{"formula": "Pb2Hg4Se3S3", "sg": "P1, #1", "xc": "BEEF-vdW", "remark": "doubtful: it relaxed to a cell whose proportions differ from the given one's by over 8%", "atomic volume [Å3/atom]": 32.6}
{"formula": "W2Ag2CuAl3", "sg": "P4mm, #99", "xc": "vdW-DF-cx", "atomic volume [Å3/atom]": 15.2}
{"formula": "CaAuF5", "sg": "P-1, #2", "case": "(001) biaxial strain, ε = -1%", "xc": "PBEsol", "atomic volume [Å3/atom]": 17.3}
{"formula": "BaSrMg4As4", "sg": "C2/m, #12", "xc": "PET-OMAD-S (machine-learned potential)", "atomic volume [Å3/atom]": 25.6}
{"formula": "NbW2S4Te2", "sg": "Cm, #8", "case": "at p = 3 GPa", "xc": "BEEF-vdW", "atomic volume [Å3/atom]": 20.4}
{"formula": "half-Heusler LiZnAs", "sg": "F-43m, #216", "case": "+1% axial strain in the [110] direction", "xc": "PBEsol", "atomic volume [Å3/atom]": 17.0}
{"formula": "tausonite (SrTiO3)", "xc": "MACE-MPA-0 (machine-learned potential)", "atomic volume [Å3/atom]": 12.3, "measured": "volume 11.85 Å³/atom (diffraction)"}
{"formula": "LaCoAl5", "sg": "P4/mmm", "xc": "r2SCAN", "atomic volume [Å3/atom]": 18.5}
{"formula": "Ag3SO4F", "sg": "P-43m", "case": "at 4 GPa", "xc": "PBEsol+D3(BJ)", "atomic volume [Å3/atom]": 12.6}
{"formula": "AgAl4", "sg": "I4/m, #87", "xc": "SevenNet-0 (machine-learned potential)", "atomic volume [Å3/atom]": 16.8}
{"formula": "Ba2SrMn2O8", "sg": "R-3m, #166", "xc": "r2SCAN", "atomic volume [Å3/atom]": 15.1}
{"formula": "HfAgCu4", "sg": "F-43m, #216", "xc": "PBEsol", "atomic volume [Å3/atom]": 13.5}
{"formula": "Ti2TaSb", "sg": "P4/mmm, #123", "xc": "LDA", "atomic volume [Å3/atom]": 17.0}
{"formula": "Pd2GaAl2", "sg": "C2/m, #12", "xc": "HSE06", "atomic volume [Å3/atom]": 16.0}
{"formula": "Ti2Pd", "sg": "P4/nmm, #129", "xc": "HSE06", "atomic volume [Å3/atom]": 16.3, "measured": "Ti2Pd (I4/mmm): volume 16.00 Å³/atom (diffraction)"}
{"formula": "LiYAuTl", "sg": "F-43m, #216", "xc": "PET-OMat-S (machine-learned potential)", "atomic volume [Å3/atom]": 20.7}
{"formula": "C49 HfSi2", "case": "at p = 8 GPa", "xc": "MACE-MPA-0 (machine-learned potential)", "atomic volume [Å3/atom]": 15.4, "measured": "HfSi2 (Cmcm) at ambient pressure: volume 16.23 Å³/atom (diffraction)"}
{"formula": "BaYSe2F", "sg": "P4/mmm, #123", "case": "(001) biaxial strain, ε = -2%", "xc": "BEEF-vdW", "atomic volume [Å3/atom]": 27.0}
{"formula": "CaThI2Br4", "sg": "C2, #5", "xc": "rVV10", "atomic volume [Å3/atom]": 38.2}
{"formula": "Al5As4Sb", "sg": "I-4", "case": "+1.6% uniaxial strain along [001]", "xc": "r2SCAN", "atomic volume [Å3/atom]": 24.2}
{"formula": "NaCaLaBr6", "sg": "P3, #143", "xc": "vdW-DF", "atomic volume [Å3/atom]": 29.6}
{"formula": "InCu", "sg": "P63/mmc, #194", "xc": "r2SCAN+SOC", "atomic volume [Å3/atom]": 18.6}
{"formula": "TmBi2O4Br", "sg": "P4/mmm, #123", "case": "(001) biaxial strain, ε = +1.5%", "xc": "PBEsol", "atomic volume [Å3/atom]": 17.1, "measured": "unstrained TmBi2O4Br (P4/mmm): volume 16.95 Å³/atom (diffraction)"}
{"formula": "SnSe2", "sg": "Fd-3m, #227", "xc": "rev-vdW-DF2", "atomic volume [Å3/atom]": 27.0, "measured": "SnSe2 (P-3m1): volume 25.74 Å³/atom (diffraction)"}